DFT results

At the DFT-LDA level, ScAlN₂ [R3̄m, No. 166] shows a calculated electronic band gap of 0.60 eV.
According to r²SCAN+D4, AlB₄N₅ [R3m, No. 160] has a calculated electronic band gap of 3.28 eV.
At the HSE06 hybrid DFT level, a free-standing 2D crystal of Sb₆SSe₂Te₆ shows a calculated electronic band gap of 1.17 eV.
At the DFT-LDA level, a free-standing 2D crystal of SnGeSe₂ shows a calculated electronic band gap of 0.83 eV.
According to GGA-PBEsol, InGaP2 [P3m1] (+3% uniaxial strain along [11-20]) has a calculated electronic band gap of 0.44 eV. In the lab, unstrained Ga0.5In0.5P (alloy, F-43m) shows a band gap of 1.9 eV (298 K, direct, random alloy (disordered Ga/In)).
At the r²SCAN+SOC level, PbSrTa2O6 [P4/mmm] (+1.5% biaxial strain in the (110) plane) shows a calculated electronic band gap of 0.00 eV.
According to GW (G0W0@PBE), Na2O [Fm-3m] (+1.2% uniaxial strain along [111]) has a calculated electronic band gap of 3.44 eV.
At the GGA-PBE level, AgIn [P3̄m1, No. 164] (+1% (0001) biaxial strain) shows a calculated electronic band gap of 0.00 eV.
At the GGA-PBE level, GeTi₂SnO₆ [Fm3̄m, No. 225] shows a calculated electronic band gap of 1.29 eV.
According to GGA-PBEsol, CdZn₃S₄ [P3m1, No. 156] (-1.5% (0001) biaxial strain) has a calculated electronic band gap of 1.33 eV. Experimentally, Cd0.25Zn0.75S (alloy, P63mc) has a band gap of 3.2 eV (film, optical absorption).
At the GGA-PBE level, a free-standing 2D crystal of MoSSe shows a calculated electronic band gap of 1.57 eV.
At the HSE03 level, Ba2TiSnO6 [Pmm2] (+2.4% biaxial strain in the (100) plane) shows a calculated electronic band gap of 2.48 eV.
At the HSE06 hybrid DFT level, In₂CdF₄ [I4/mmm, No. 139] (lattice fixed to that of In₂FeF₄) shows a calculated electronic band gap of 3.00 eV.
According to rev-vdW-DF2, In₂ClI [Amm2, No. 38] has a calculated electronic band gap of 1.02 eV.
According to HSE06 hybrid DFT, Sc₂TaNbO₈ [P2, No. 3] has a calculated electronic band gap of 5.26 eV.
At the GGA-PBE level, MgZn₂O₃ [I4̄m2, No. 119] shows a calculated electronic band gap of 1.50 eV. When MgZn2O3 (alloy, P63mc) is measured, the band gap is 3.99 eV (film, optical transmission).
According to HSE03, Pb₂HfTiO₆ [R3m, No. 160] has a calculated electronic band gap of 3.83 eV.
At the HSE06 hybrid DFT level, Mn2P2S3Se3 [R3] (+1% biaxial strain in the (0001) plane) shows a calculated electronic band gap of 2.63 eV.
At the PBE+D3(BJ) level, NbSbCl [R3m, No. 160] shows a calculated electronic band gap of 0.00 eV.
According to GFN1-xTB (tight binding), SnSi₅C₆ [Cm, No. 8] (+2.4% (001) biaxial strain, out-of-plane dimension fixed) has a calculated electronic band gap of 1.80 eV.
According to HSE06@PBE, AlBN₂ [Cm, No. 8] (+0.8% (100) biaxial strain) has a calculated electronic band gap of 4.15 eV.
At the GFN1-xTB (tight binding) level, 3R-MoS2 [R3m] (remark: doubtful: it relaxed to a cell whose proportions differ from the given one's by over 8%) shows a calculated electronic band gap of 1.05 eV.
According to HSE06@PBE, Mg₂SSe [P3m1, No. 156] (P = 1 GPa) has a calculated electronic band gap of 3.76 eV.
At the r2SCAN meta-GGA level, CuRuRhNi [F4̄3m, No. 216] (lattice fixed to that of CuRuCoNi) shows a calculated electronic band gap of 0.00 eV.